Calculations on LiLa₂NbO₆ in P2₁/c with PBEsol (remark: without LO-TO splitting) yield a highest zone-center phonon frequency of 706 cm⁻¹.
With mBEEF, we obtain for FePt12In3 in P4/mmm (remark: doubtful: it includes the strain energy of another functional's geometry) a formation energy of -0.38 eV per atom.
With HSE06, we obtain for U₂Ir₂Sn in P4/mbm (remark: doubtful: it includes the strain energy of another functional's geometry) a formation energy of -0.87 eV per atom.
With SOGGA, we obtain for rock-salt YN in Fm-3m (+0.8% biaxial strain in the (110) plane) a volume of 14.4 Å³ per atom. In the lab, unstrained YN (Fm-3m) shows a volume of 14.50 Å³/atom (diffraction).
Calculations on NbPt in Pm3̄m with HSEsol yield a density of states within about 0.2 eV of the Fermi level of 1.017 states/eV per atom, a mean Fermi velocity of 5.870 10⁵ m/s and an energy relative to the Pmma structure of 460.0 meV/atom.
Calculations on CoRh in Pnma (in the CoNi lattice) with r2SCAN yield a mean distance to the nearest neighbour of 2.409 Å and a mean distance from the Rh site to its 12 nearest neighbours of 2.470 Å.
Calculations on SrAg₂Te₂ in I4/mmm with HSE06 yield a density of 6.632 g/cm³, a mean distance to the nearest neighbour of 3.040 Å, a lattice constant a of 4.300 Å, a lattice constant c of 15.13 Å and a shortest distance from Ag to another atom of 2.915 Å.
With HSE06, we obtain for Ca₂AgAuAs₂ in Amm2 a calculated band gap of 0.00 eV.
With PBEsol, we obtain for In₃GaTeS₃ in Pm (under biaxial strain of -0.5% in the (001) plane) a volume of 24.2 Å³ per atom.
With PBEsol+D3(BJ), we obtain for SrGa4Ge3 in P4/mmm (remark: doubtful: it includes the strain energy of another functional's geometry) a formation energy of -0.16 eV per atom.
With PBEsol, we obtain for SrPdBr6 in R-3m (remark: doubtful: the gap is so narrow that the bands may be crossed or inverted) a calculated smallest direct gap of 0.150 eV.
Calculations on RbVOBr₄ in C2 with rev-vdW-DF2 (remark: doubtful) yield a mean electron effective mass of 2.86 electron masses.
Calculations on Co₂AgSn₄ in R3̄m with PBEsol yield a density of states within about 0.2 eV of the Fermi level of 0.531 states/eV per atom, a shear modulus (Hill average) of 45.82 GPa, a Young's modulus (Hill average) of 119.8 GPa, an elastic constant C11 of 156.6 GPa, an elastic constant C12 of 79.38 GPa and an elastic constant C13 of 70.22 GPa.
Calculations on ZrCuGa in P63/mmc with optB88-vdW yield a formation energy of -0.43 eV per atom.
Calculations on beta-KrF₂ in P4₂/mnm (under 2 GPa) with HSE06+D3 (remark: without LO-TO splitting) yield a highest zone-center phonon frequency of 556 cm⁻¹.
With rVV10, we obtain for MoZrSeTe₃ in P3m1 a density of states within about 0.4 eV of the Fermi level of 0.373 states/eV per atom.